Computed values

Compound & Symmetry & System & Method & Remark & Result & experiment \\
\hline
YLuO2H2 & P-4m2 & on the lattice of LaYO2H2 & DD-RSH-CAM & - & calculated minimum vertical band gap 6.131 eV & - \\
CaLa₂InN & #123 & - & DFT (PBEsol) & - & cell volume per atom 25.2 Å^3/atom & - \\
Ga₄GeO₄ & #82 & - & r2SCAN meta-GGA & - & cell volume per atom 15.6 Å^3/atom & - \\
ordered Mg₀.₂₅Hg₀.₇₅Se₀.₅Te₀.₅ & #156 & at 8 GPa & r2SCAN meta-GGA & - & cell volume per atom 28.0 Å^3/atom & - \\
Co₃Al & #225 & - & r2SCAN meta-GGA & - & crystallographic density D_x 7.479 g cm⁻³; mean NN distance 2.449 Å; length of lattice vector a 5.656 Å; average Co-site bond length (8 nearest neighbors) 2.449 Å & - \\
NaNCO & R3m & - & r2SCAN meta-GGA & - & formation energy per atom -1.08 eV per atom & formation enthalpy = -405 kJ/mol (298.15 K, critically evaluated thermochemical data) \\
KN3 & R-3m & - & DFT-LDA & - & direction-averaged optical dielectric constant 2.232; polarization-averaged long-wavelength refractive index 1.494; birefringence Δn (n_e − n_o) 0.379; lowest q = 0 optical phonon frequency ν_opt (minus sign if imaginary) 145.6 cm-1 & KN3 (I4/mcm): electronic permittivity = 2.3, size of the birefringence = 0.14 (at 589 nm, approximate value) \\
LaGa₃ & #59 & - & SOGGA & - & formation energy per atom -0.59 eV per atom & - \\
SrGaN & #129 & -3% uniaxial strain along [100] & DFT (PBEsol) & without LO-TO splitting & highest Γ-point phonon frequency 676 cm-1 & - \\
Pt₂AgAu & #10 & - & r2SCAN meta-GGA & - & density of states within about 0.2 eV of the Fermi energy 0.442 states/eV per atom; average electron speed at the Fermi level 6.911 10⁵ m/s & - \\
Ba₂RhNbO₆ & #225 & - & PET-OMAD-S (machine-learned potential) & without LO-TO splitting & highest Γ-point phonon frequency 756 cm-1 & - \\
TiSnPtS6 & P3m1 & +5.4% shear strain between [1-100] and [11-20] & optB88-vdW & - & τ 2.863 GPa & - \\
Ti₂Ru₃Sb₂ & #160 & - & DFT (PBEsol) & doubtful & static relative permittivity 51.0 & - \\
Al₂C₃ & #12 & on the lattice of Mg2C3 & DFT-LDA & - & calculated E_gap 0.00 eV & - \\
BaAgSeF & #129 & +3% uniaxial strain along [100] & r2SCAN meta-GGA & - & calculated E_gap 1.67 eV & - \\
Ca2SSe & R-3m & - & HSE06 hybrid DFT & - & calculated minimum vertical band gap 4.000 eV & - \\
BaCaNb2B8 & Immm & - & AM05 & - & density of states within about 0.4 eV of the Fermi energy 0.271 states/eV per atom & - \\
TaTi₂SiC₄ & #156 & - & AM05 & - & density of states within about 0.2 eV of the Fermi energy 0.290 states/eV per atom & - \\
InGa4P5 & Imm2 & - & PET-OMat-S (machine-learned potential) & - & Debye temperature Θ_D from the average sound velocity 381.8 K & - \\
Na₂MgCl₄ & #65 & - & DFT (PBEsol) & - & static relative permittivity 5.1 & - \\
Sc₃AgGa₂ & #123 & - & r2SCAN meta-GGA & without LO-TO splitting & highest Γ-point phonon frequency 228 cm-1 & - \\
vanadium aluminum carbide MAX phase & #194 & - & RPA@r²SCAN & - & formation energy per atom -0.54 eV per atom & formation enthalpy = -188 kJ/mol (give or take 0.037, at 298 K, from a reaction's equilibrium temperature) \\
Sc2TiC2 & C2/c & - & HSE06 hybrid DFT & - & cell volume per atom 14.3 Å^3/atom & - \\
CdSiF₆ & #148 & -2% biaxial strain in the (10-10) plane & DD-PBE0 & - & calculated E_gap 11.35 eV & - \\